r2SCAN run on B2 CdAg, +1.2% uniaxial strain along [111] finished: a-axis length = 3.349 Å, mass per unit volume = 9.739 g/cc, mean distance to the closest neighbouring atom = 2.890 Å, minimum first-shell distance around Ag = 2.890 Å, distance from Ag to its farthest first-shell neighbor = 2.931 Å, average transverse strain = -0.372 % [observed: unstrained CdAg (β', CsCl type, Pm-3m): a = 3.33 Å (298 K)]
PBEsol run on A-lanthanum oxide, at 2 GPa finished: a-axis length = 3.899 Å, c-axis length = 5.981 Å, mass per unit volume = 6.873 g/cc, mean distance to the closest neighbouring atom = 2.411 Å, minimum first-shell distance around La = 2.343 Å, distance from La to its farthest first-shell neighbor = 2.683 Å [observed: La2O3 (P-3m1) at ambient pressure: density = 6.51 g/cm³ (approximate); La2O3 (hexagonal, P-3m1) at ambient pressure: a = 3.945, c = 6.151 Å]
PBEsol run on trigonal AlGaN₂ [P3m1, #156], +1.2% biaxial strain in the (0001) plane finished: a-axis length = 3.186 Å, c-axis length = 5.069 Å, mass per unit volume = 4.649 g/cc, mean distance to the closest neighbouring atom = 1.919 Å, minimum first-shell distance around Ga = 1.948 Å, distance from Ga to its farthest first-shell neighbor = 1.966 Å
PBEsol run on c-boron nitride, +1% biaxial strain in the (111) plane finished: a-axis length = 3.630 Å, mass per unit volume = 3.448 g/cc, mean distance to the closest neighbouring atom = 1.561 Å, minimum first-shell distance around B = 1.561 Å, distance from B to its farthest first-shell neighbor = 1.575 Å, lattice strain perpendicular to the (111) planes = -0.162 % [observed: BN (zinc blende, F-43m): a = 3.615 Å (high-pressure form); unstrained BN (cubic, F-43m): density = 3.48 g/cm³ (theoretical full density)]
rev-vdW-DF2 run on Ge2STe [R3m], -0.5% biaxial strain in the (0001) plane finished: a-axis length = 3.984 Å, c-axis length = 20.66 Å, mass per unit volume = 5.349 g/cc, mean distance to the closest neighbouring atom = 2.689 Å, minimum first-shell distance around Ge = 2.587 Å, distance from Ge to its farthest first-shell neighbor = 3.001 Å
r2SCAN run on WC-type tantalum nitride, +4.5% uniaxial strain along [0001] finished: a-axis length = 2.916 Å, c-axis length = 3.014 Å, mass per unit volume = 14.58 g/cc, mean distance to the closest neighbouring atom = 2.260 Å, minimum first-shell distance around Ta = 2.260 Å, distance from Ta to its farthest first-shell neighbor = 2.260 Å [observed: unstrained TaN (P-6m2): a = 2.94, c = 2.89 Å (single crystal, single-crystal XRD); unstrained TaN (phase not stated): density = 14.1 g/cm³ (X-ray density)]
PBEsol run on marcasite iron disulfide [Pnnm, #58] finished: a-axis length = 4.366 Å, length of lattice vector b = 5.331 Å, c-axis length = 3.343 Å, mass per unit volume = 5.120 g/cc, mean distance to the closest neighbouring atom = 2.191 Å [observed: a = 4.447, b = 5.429, c = 3.385 Å (marcasite, single crystal, 160 K, Pnnm setting, single-crystal X-ray diffraction, on the paper's own axes), density = 4.9 g/cm³ (marcasite)]
PBEsol run on tetragonal ZnCd₂Te₃ [I4̄m2, #119] finished: a-axis length = 4.481 Å, c-axis length = 19.15 Å, mass per unit volume = 5.815 g/cc, mean distance to the closest neighbouring atom = 2.727 Å